Computed values

Formula, Space group, Functional, Result, observed
Mn2BaP2, "I4/mmm, No. 139", revTPSS, lattice constant a 3.918 Å; lattice constant c 12.814 Å, "a = 4.037, c = 13.061 Å (diffraction)"
CsSbSe2, "P21/c, No. 14", r²SCAN-L, lattice constant a 7.875 Å; lattice constant b 10.227 Å; lattice constant c 7.454 Å; cell angle β 101.72 degrees, -
Zn2P2S6 (zinc phosphorus trisulfide), "C2/m, No. 12", rVV10, lattice constant a 6.041 Å; lattice constant b 10.450 Å; lattice constant c 6.770 Å; cell angle β 107.29 degrees, a = 5.97 Å (on the paper's own axes)
alpha-indium(I) chloride, "P213, No. 198", vdW-DF2, lattice constant a 13.055 Å, a = 12.368 Å (cubic)
Cs3Sb2Br9 (cesium antimony bromide), "P-3m1, No. 164", r2SCAN, lattice constant a 7.981 Å; lattice constant c 9.794 Å, "a = 7.93, c = 9.716 Å (diffraction)"
alpha-strontium metatantalate, -, RPBE, lattice constant a 11.260 Å; lattice constant b 7.760 Å; lattice constant c 5.735 Å, "a = 11.013, b = 7.632, c = 5.621 Å (diffraction, on the paper's own axes)"
rock-salt lead(II) selenide, "Fm-3m, No. 225", HSEsol, lattice constant a 6.095 Å, a = 6.117 Å (cubic)
OsGe2 (osmium digermanide), "C2/m, No. 12", vdW-DF2, lattice constant a 9.369 Å; lattice constant b 3.276 Å; lattice constant c 8.005 Å; cell angle β 119.31 degrees, -
C15 V2Hf, -, vdW-DF2, lattice constant a 7.430 Å, "a = 7.4 Å (C15 Laves, 298 K)"
Al3Pt2, "P-3m1, No. 164", optB88-vdW, lattice constant a 4.227 Å; lattice constant c 5.259 Å, "a = 4.207, c = 5.173 Å (Ni2Al3 type, powder XRD with LaB6 standard)"
defect chalcopyrite zinc indium telluride, -, r2SCAN, lattice constant a 6.210 Å; lattice constant c 12.465 Å, "a = 6.11, c = 12.2 Å (defect chalcopyrite, 298 K)"
Pb3Y5, "P63/mcm, No. 193", PBEsol, lattice constant a 8.952 Å; lattice constant c 6.549 Å, -
L12 scandium trialuminide, "Pm-3m, No. 221", PBE, lattice constant a 4.106 Å, "a = 4.103 Å (L12 ordered cubic, 300 K)"
L10 RhTi, -, optB88-vdW, lattice constant a 2.953 Å; lattice constant c 3.414 Å, "a = 2.951, c = 3.354 Å (diffraction)"
Ba2SmInSe5, Cmc21, B3LYP, lattice constant a 4.370 Å; lattice constant b 19.607 Å; lattice constant c 13.735 Å, "a = 4.287, b = 18.805, c = 13.25 Å (153 K, diffraction, on the paper's own axes)"
orthorhombic cesium lead tribromide, -, vdW-DF-cx, lattice constant a 8.425 Å; lattice constant b 11.735 Å; lattice constant c 7.941 Å, "a = 5.874 Å (perovskite, on the paper's own axes)"
CeSi (cerium monosilicide), "Pnma, No. 62", optB86b-vdW, lattice constant a 8.171 Å; lattice constant b 3.867 Å; lattice constant c 5.824 Å, "a = 8.3, b = 3.955, c = 5.952 Å (diffraction, on the paper's own axes)"
AgNbO3, Pbcm, B3LYP, lattice constant a 5.662 Å; lattice constant b 5.733 Å; lattice constant c 15.668 Å, "a = 5.546, b = 5.603, c = 15.636 Å (292 K, diffraction, on the paper's own axes)"
monoclinic nickel diphosphide, -, r²SCAN0, lattice constant a 6.461 Å; lattice constant b 5.552 Å; lattice constant c 5.582 Å; cell angle β 118.98 degrees, "a = 6.374, b = 5.616, c = 5.629 Å (single crystal, 100 K, single-crystal X-ray diffraction, on the paper's own axes)"
D88 Zr5Si3, -, r2SCAN, lattice constant a 7.994 Å; lattice constant c 5.571 Å, "a = 7.89, c = 5.55 Å"
Mo2S3 (dimolybdenum trisulfide), "P21/m, No. 11", LDA, lattice constant a 6.002 Å; lattice constant b 3.140 Å; lattice constant c 8.470 Å; cell angle β 102.47 degrees, -
Mn3Si (trimanganese silicide), "Fm-3m, No. 225", revPBE+D3, lattice constant a 5.551 Å, "a = 5.72 Å (cubic AlFe3-type, powder, 300 K, X-ray diffraction)"
spinel cadmium chromium selenide, "Fd-3m, No. 227", PBE0, lattice constant a 10.805 Å, "a = 10.75 Å (spinel, 298 K)"
Ga3CuK2Se6, "C2/c, No. 15", B3LYP, lattice constant a 11.288 Å; lattice constant b 11.340 Å; lattice constant c 21.245 Å; cell angle β 97.74 degrees, -
perovskite neodymium scandate, -, RPBE, lattice constant a 5.877 Å; lattice constant b 8.168 Å; lattice constant c 5.650 Å, "a = 5.776, b = 8.003, c = 5.576 Å (orthorhombic perovskite, Pnma setting, powder X-ray diffraction, on the paper's own axes)"
perovskite samarium scandate, -, BEEF-vdW, lattice constant a 5.822 Å; lattice constant b 8.053 Å; lattice constant c 5.564 Å, "a = 5.762, b = 7.967, c = 5.534 Å (diffraction, on the paper's own axes)"
double hexagonal close-packed lanthanum, -, rev-vdW-DF2, lattice constant a 3.702 Å; lattice constant c 11.847 Å, "a = 3.77, c = 12.131 Å (hexagonal, ABAC stacking, 293 K)"
Ba4Ge3S9Cl2, "P63, No. 173", BLYP, lattice constant a 10.272 Å; lattice constant c 12.437 Å, "a = 9.82, c = 12.054 Å (hexagonal)"
KNbO3, Pm-3m, PBE+D3, lattice constant a 4.004 Å, a = 4.021 Å (cubic perovskite)
cubic boron antimonide, -, BEEF-vdW, lattice constant a 5.295 Å, -
Bi7O5F11, C2, r2SCAN, lattice constant a 13.541 Å; lattice constant b 5.539 Å; lattice constant c 9.184 Å; cell angle β 95.70 degrees, "a = 13.524, b = 5.529, c = 9.189 Å (293 K, powder X-ray diffraction, on the paper's own axes)"
DyVO4 (dysprosium vanadate), "I41/amd, No. 141", revTPSS, lattice constant a 7.154 Å; lattice constant c 6.276 Å, "a = 7.143, c = 6.313 Å (diffraction)"